First-principles data

When NiCu3 [P4/mmm] is calculated with PET-OMat-S (machine-learned potential), the volume is 11 Å³ per atom.
We ran PET-OMat-S (machine-learned potential) on Ca₂F₂Fe₂OS₂ [I4/mmm, #139] (remark: without LO-TO splitting) and found that its highest zone-center phonon is 576 cm⁻¹.
In experiments on unstrained Bi2O3 (P21/c), the volume is 16.51 Å³/atom (diffraction). We ran r²SCAN on α-Bi₂O₃ (+3% (010) biaxial strain) and found that its volume is 17 Å³ per atom.
When Br₄KSc [Cmmm, #65] is calculated with SevenNet-0 (machine-learned potential), the volume is 37 Å³ per atom.
When GaIn₃Te₄ [P3m1, #156] (-1% (0001) biaxial strain) is calculated with PBE+D3, the energy relative to the unstrained cell is 1.256 meV/atom and the mean in-plane stress, positive in tension is -0.584 GPa.
In experiments on NiO (Fm-3m) at ambient pressure, the volume is 9.08 Å³/atom (diffraction). When NiO [Fm3̄m, #225] (P = 5 GPa) is calculated with MACE-MPA-0 (machine-learned potential), the volume is 9 Å³ per atom.
When NbSe₈W₃ [Pmm2, #25] is calculated with GFN1-xTB (tight binding), the lowest optical phonon at the zone centre (negative if imaginary) is 20.58 cm⁻¹.
We ran GGA-PBE on AlGaO3 [R-3] and found that its density is 5.104 g/cm³, its mean distance to the nearest neighbour is 1.899 Å, its lattice constant a is 4.932 Å, its lattice constant c is 13.41 Å and its mean distance from the Al site to its 6 nearest neighbours is 1.933 Å.
We ran GGA-PBE on Hf2ZrTiO8 [Amm2] and found that its calculated smallest direct gap is 2.852 eV.
When ZrTiTaN3 [P-3m1] (P-3m1 order with 33% unlike pairs) is calculated with r²SCAN (remark: doubtful: it includes the strain energy of another functional's geometry), the energy relative to the P3m1 order is -0.311 meV/atom.
We ran GGA-PBEsol on Co₃MnNi [R3m, #160] (P = 2 GPa) and found that its magnetic moment is 0.8 μB per atom.
When Hf3VCN3 [Amm2] (spins alternating (100) planes) is calculated with optB88-vdW, the density of states within about 0.4 eV of the Fermi level is 0.395 states/eV per atom and the largest spin moment on one atom is 0.599 μB.
When CuAu-ordered GaInSb₂ [P4̄m2, #115] (-2% (001) biaxial strain) is calculated with PET-OMAD-S+D3(BJ) (machine-learned potential) (remark: without LO-TO splitting), the highest zone-center phonon is 216 cm⁻¹.
When In₅P₂Sb₃ [R3m, #160] (-0.75% (112̄0) biaxial strain) is calculated with GGA-PBEsol, the lattice constant a is 4.410 Å, the lattice constant c is 53.99 Å, the density is 5.449 g/cm³, the mean distance to the nearest neighbour is 2.660 Å, the shortest distance from In to its first shell of neighbours is 2.532 Å and the longest distance from In to its first shell of neighbours is 2.817 Å.
When InLaSr₂ [Fm3̄m, #225] is calculated with GGA-PBE, the calculated band gap is 0.0 eV.
We ran PBE0@PBE on Br₅Mg₄P [P6̄2m, #189] and found that its calculated band gap is 3.5 eV.
We ran GGA-PBE on AlGa3O6 [R3] (+1.5% biaxial strain in the (0001) plane) and found that its volume is 10 Å³ per atom.
We ran PW91 on TiSiO4 [Cmmm] and found that its electron effective mass is 0.84 electron masses.
We ran GGA-PBEsol on Al₂CaO₆Zr [P4/mmm, #123] and found that its hole mass (harmonic mean over directions) is 0.761 m_e, its shear modulus (Hill average) is 140.5 GPa, its Young's modulus (Hill average) is 344.0 GPa, its elastic constant C11 is 399.5 GPa and its elastic constant C12 is 118.5 GPa.
When LiGaBr4 [Cmmm] is calculated with SevenNet-0+D3(BJ) (machine-learned potential), the volume is 26 Å³ per atom.
When CGe₃Si₂ [P3m1, #156] (-1% (0001) biaxial strain) is calculated with AM05, the calculated band gap is 0.0 eV.
We ran GGA-PBEsol on F₄PbSr [P4/mmm, #123] and found that its density is 6.223 g/cm³, its mean distance to the nearest neighbour is 2.511 Å, its lattice constant a is 4.119 Å, its lattice constant c is 5.831 Å and its mean distance from the Pb site to its 8 nearest neighbours is 2.542 Å.
We ran GGA-PBE on LaO₆Sc₂Y [P4/mmm, #123] and found that its calculated smallest direct gap is 2.510 eV.
We ran GGA-PBE on rutile O₂V (uniaxial strain ∥ [001]: -1.2%) and found that its density of states within about 0.2 eV of the Fermi level is 0.507 states/eV per atom, its spin polarisation near the Fermi level is 92.13 %, its largest spin moment on one atom is 1.043 μB, its energy relative to the unstrained cell is 1.767 meV/atom and its uniaxial stress, positive in tension is -4.476 GPa.
When Hf2TaNbC4 [Imm2] is calculated with GGA-PBE (remark: doubtful), the energy relative to the P4/mmm order is 1.443 meV/atom.
We ran GGA-PBE on N₃Ti₂Zr [I4/mmm, #139] (cell parameters taken from Hf₂ZrN₃) and found that its density of states within about 0.2 eV of the Fermi level is 0.429 states/eV per atom.
We ran WC on an ultrathin sheet of AlI₃ (+1% in-plane biaxial strain) and found that its calculated band gap is 2.5 eV.
We ran GLLB-SC on CaHf₂O₆Sr [I4̄2m, #121] and found that its electron effective mass is 0.87 electron masses.
When Hf2Ti2AlN3 [P63/mmc] (-1% biaxial strain in the (0001) plane) is calculated with GGA-PBE, the calculated band gap is 0.0 eV.
We ran HSE03 on an ultrathin sheet of HfO₂ and found that its calculated band gap is 6.2 eV.
When H₆KLaZn [P3m1, #156] (shear strain of +4.5% between the [0001] and [11̄00] directions) is calculated with GW (G0W0@PBE), the calculated band gap is 3.1 eV.
Experiment gives GaLaO3 (perovskite, Pnma) a density of 7.208 g/cm³ (from unit-cell volume). When GaLaO₃ [Pm3̄m, #221] is calculated with GGA-PBEsol, the density is 7.374 g/cm³, the mean distance to the nearest neighbour is 2.093 Å, the lattice constant a is 3.866 Å and the shortest distance from Ga to another atom is 1.933 Å.